First-principles data

PtRh2Se5 (P-1) was studied in r²SCAN+rVV10, where its atomic volume equals 19.5 Å3/atom. Within r²SCAN+rVV10, SnBi (Fm-3m) is found to have an atomic volume of 30.9 Å3/atom. CuIn<sub>3</sub>Si<sub>2</sub> (P1, #1) was studied in r2SCAN meta-GGA, where its atomic volume equals 21.9 Å3/atom. Ti<sub>2</sub>RuO (Cmcm, #63) was studied in r2SCAN meta-GGA, where its atomic volume equals 12.4 Å3/atom. Nb2Mn3Sn (P63/mmc) was studied in DFT (PBEsol), where its atomic volume equals 14.5 Å3/atom. NaBO<sub>2</sub> (I-42d, #122) was studied in r²SCANh, where its atomic volume equals 8.4 Å3/atom. Measurements on NaBO2 (R-3c) find a volume of 11.08 Å³/atom (diffraction). Within r2SCAN meta-GGA, BaSnMoO<sub>6</sub> (P4<sub>2</sub>/mmc, #131) is found to have an atomic volume of 14.1 Å3/atom. VOSe (C2/m, #12) was studied in r²SCAN+rVV10, where its atomic volume equals 15.8 Å3/atom. Within r2SCAN meta-GGA, Ba<sub>2</sub>RuO<sub>3</sub>N (Immm, #71) is found to have an atomic volume of 15.1 Å3/atom. Within r2SCAN meta-GGA, HfZrCo4Si2 (P-1) is found to have an atomic volume of 13.5 Å3/atom. U<sub>3</sub>N<sub>5</sub> (P6<sub>3</sub>/mmc, #194) was studied in r2SCAN meta-GGA, where its atomic volume equals 13.3 Å3/atom. Within r2SCAN meta-GGA, ZrCoPd<sub>2</sub> (P4<sub>2</sub>/mmc, #131) is found to have an atomic volume of 15.6 Å3/atom. NiNb2N4 (P-1) was studied in r2SCAN meta-GGA, where its atomic volume equals 11.8 Å3/atom. Within r2SCAN meta-GGA, TaFe<sub>2</sub>C (I4/mmm, #139) is found to have an atomic volume of 11.9 Å3/atom. Mn<sub>3</sub>Co<sub>3</sub>Ga<sub>2</sub> (Pmmm, #47) was studied in r2SCAN meta-GGA, where its atomic volume equals 12.8 Å3/atom. NiGa2Sb3 (P3m1) was studied in r²SCAN+rVV10, where its atomic volume equals 23.0 Å3/atom. Au2RuSe3 (Pm) was studied in r²SCAN+rVV10, where its atomic volume equals 20.9 Å3/atom. Ba<sub>3</sub>V<sub>4</sub>Ag<sub>3</sub> (R3m, #160) was studied in r2SCAN meta-GGA, where its atomic volume equals 28.5 Å3/atom. Within r²SCAN+rVV10, PdScTe<sub>3</sub> (R-3m, #166) is found to have an atomic volume of 26.7 Å3/atom. Within r2SCAN meta-GGA, Mn4Rh2GaSi (P-4m2) is found to have an atomic volume of 13.4 Å3/atom. Within r2SCAN meta-GGA, Na3Ni7Al6O24 (Amm2) is found to have an atomic volume of 10.9 Å3/atom. Within r²SCAN+rVV10, La<sub>2</sub>Ni<sub>2</sub>Se<sub>5</sub> (Pnma, #62) is found to have an atomic volume of 22.1 Å3/atom. Bi<sub>2</sub>Cu<sub>2</sub>O<sub>5</sub> (Pna2<sub>1</sub>, #33) was studied in r²SCAN+rVV10, where its atomic volume equals 14.1 Å3/atom. NiZrSe<sub>5</sub> (Pmn2<sub>1</sub>, #31) was studied in r²SCAN+rVV10, where its atomic volume equals 21.5 Å3/atom. Within r²SCAN+U+rVV10, W<sub>2</sub>MoO<sub>7</sub> (P1, #1) is found to have an atomic volume of 11.8 Å3/atom. La<sub>2</sub>YRhO<sub>6</sub> (P2<sub>1</sub>/m, #11) was studied in r2SCAN meta-GGA, where its atomic volume equals 13.8 Å3/atom. RuNb<sub>2</sub>O<sub>6</sub> (Pbcn, #60) was studied in r2SCAN meta-GGA, where its atomic volume equals 11.3 Å3/atom. InMoO (P-42<sub>1</sub>m, #113) was studied in r2SCAN meta-GGA, where its atomic volume equals 17.5 Å3/atom. VRhGa<sub>2</sub> (P-3m1, #164) was studied in r2SCAN meta-GGA, where its atomic volume equals 14.7 Å3/atom. Within r2SCAN meta-GGA, FeSi (P4/mmm, #123) is found to have an atomic volume of 11.0 Å3/atom. Within r2SCAN meta-GGA, MnFe<sub>3</sub>B<sub>2</sub> (Fmm2, #42) is found to have an atomic volume of 9.3 Å3/atom. ZnAl<sub>2</sub>B<sub>2</sub>ON<sub>4</sub> (P2<sub>1</sub>, #4) was studied in r2SCAN meta-GGA, where its atomic volume equals 9.8 Å3/atom.